First-principles data

[r²SCAN] trigonal Ti8O in P-3m1: E_form = -0.68 eV per atom
[r²SCAN] A15 IrCr3: E_form = -0.04 eV per atom
[r²SCAN] monoclinic Nb4Zr3Ba2O18 in P2_1/c: E_form = -3.29 eV per atom
[r²SCAN] tetragonal Pt5ScGe in P4/mmm: E_form = -0.87 eV per atom
[HSE06] tetragonal SnZnCs2Te4 in I-42m: E_form = -0.77 eV per atom
[r²SCAN] monoclinic RbP3O8 in Pc: E_form = -2.26 eV per atom
[OFR2] orthorhombic IrNiSi in Pnma: E_form = -0.51 eV per atom
[revTPSS] gamma AlTi: E_form = -0.41 eV per atom; vs measured: formation enthalpy = -72.7 kJ/mol
[r²SCAN+D4] trigonal Nb2C in P-3m1: E_form = -0.59 eV per atom; vs measured: Nb2C (phase not stated): formation enthalpy = -190 kJ/mol (298 K)
[r²SCAN] hexagonal Ti2Ge in P-62m: E_form = -0.67 eV per atom
[HSE06] monoclinic MnZnSi2O6 in C2/c: E_form = -2.46 eV per atom
[r²SCAN+rVV10] trigonal La4Te2Cl3 in P-3m1: E_form = -2.03 eV per atom
[PBEsol] monoclinic CuGe2As3 in Cc: E_form = -0.01 eV per atom
[r²SCAN] rhombohedral HgCaO2 in R-3m: E_form = -1.93 eV per atom
[r²SCAN] cubic OsCaBa2O6 in Fm-3m: E_form = -2.53 eV per atom
[r²SCAN] monoclinic Ti6C5H in C2/m: E_form = -0.98 eV per atom